First-principles data

At the r²SCAN+U level, triclinic TaV₂O₆ in P1 shows an E_f of -2.71 eV per atom.
At the r²SCAN+rVV10 level, rhombohedral LaAgTeS in R3̄m shows an E_f of -1.48 eV per atom.
At the DFT-r2SCAN level, monoclinic Co₃NiGe₄(101) surface in Pm shows a surface energy σ of 1.72 J m-2.
According to DFT-HSE06, trigonal CaAl₂SiN₄ in P3₁21 has a computed energy gap of 4.46 eV.
At the the study of doping limits (r²SCAN, against HSE06's band edges) level, α-GaO(OH) shows an EF − EV at the p-type doping limit of 1.61 eV and an n-type dopability limit below the conduction-band minimum (CBM) of 1.22 eV.
According to DFT-HSE06, La7Ti8Sb8O45(BO3) in P3 has an E_f of -2.61 eV per atom.
According to r²SCANh, tetragonal Cu₁₆MgGa₆ZrB₈S₃₂ in P4̄ has an E_f of -0.65 eV per atom.
According to the study of a defect in DD-RSH-CAM (with r²SCAN+rVV10's lattice and size correction), Hᵢ in tetragonal SrBi₂O₂F₄ in I4/mmm has an interstitial H donor level below the CBM (DD-RSH-CAM) of 1.38 eV, a DD-RSH-CAM acceptor transition level of the defect relative to the valence band maximum of 4.14 eV, a DD-RSH-CAM depth of the defect's deepest level from the nearer band edge of 1.38 eV and a DD-RSH-CAM defect formation energy of the +1 hydrogen interstitial at the valence band edge (relative to gaseous H₂) of -2.65 eV.
According to DFT-r2SCAN, monoclinic Al₈OsW₁₁O₄₈ in P2 (NSP calculation) has a computed smallest direct band-gap energy Eg,dir of 1.31 eV.
According to DFT-r2SCAN, Ta20Si13 in C2/c has a density of 12.75 g/cm3, a decomposition energy (negative if stable) of 35 meV per atom, a cohesion energy of 7.28 eV per atom and a N(EF) of 0.39 per eV per atom.
According to DFT-r2SCAN, Na2Mg2NiGa4Al18Ti2O41 in C2/m has a computed energy gap of 2.66 eV.
According to DFT-r2SCAN, tetragonal Ni₂PtS in I4/mmm (remark: the magnetic order is undecided) has a maximum magnetic moment on an individual atom of 0.55 Bohr magnetons, a μ0M of 0.00 T, a spin polarization ratio at the Fermi energy (absolute value) of 0.00 % and a min(E_non-FM) − EFM of -1 meV per magnetic atom.
At the DFT-HSE06 level, CdTi4(AsO4)6 in P-1 shows a computed smallest direct band-gap energy Eg,dir of 4.44 eV.
According to r²SCAN+rVV10, hexagonal HgWSe₂ in P6̄m2 has a G of 22 GPa and a Young's modulus of 57 GPa.
According to DFT-r2SCAN, the (011) face of orthorhombic Ca₈Ga₁₂O₂₅(O₂) in Amm2 has a surface energy σ of 1.11 J m-2.
According to DFT-HSE06, tetragonal Cs₂CaI₄ in I4/mmm has a computed smallest direct band-gap energy Eg,dir of 4.94 eV.
According to DFT-r2SCAN, orthorhombic HfTi₂N₃(001) surface in Cmcm has a surface energy σ of 1.49 J m-2.
At the DFT-r2SCAN level, B2 NiAl in Pm-3m shows a G of 85 GPa and a Young's modulus of 220 GPa. Experiment gives it a shear modulus of 71.5 GPa (polycrystal, 295 K) and a Young's modulus of 206 GPa (B2).
At the DFT-r2SCAN level, hexagonal RhIr(0001) surface in P6̄m2 shows a surface energy σ of 2.30 J m-2.
According to DFT-r2SCAN, Na2TaW5N8 in P63/mmc has a G of 164 GPa and a Young's modulus of 405 GPa.
At the DFT-r2SCAN level, Ag3Ge5As6 in I-4 shows an atomic volume of 22.0 Å³/atom.
At the r²SCAN+rVV10 level, orthorhombic Ag₁₃Cu₁₀Te₃I₂₁ in Pmm2 shows a magnetic moment of 0.00 Bohr magnetons per atom.
At the DFT-r2SCAN level, Y7Ir16AsO48 in Cm (remark: the magnetic order is undecided) shows a maximum magnetic moment on an individual atom of 0.61 Bohr magnetons.
According to DFT-PBEsol, tetragonal LaOI in P4/nmm has an electron–phonon contribution to dE_g/dT near 300 K (lattice held fixed) of -0.679 meV/K, an electronic part of the relative permittivity from the PBEsol functional of 4.60, an ε0 (PBEsol) of 12.1 and a PBEsol mean polar optical phonon energy of 33 meV.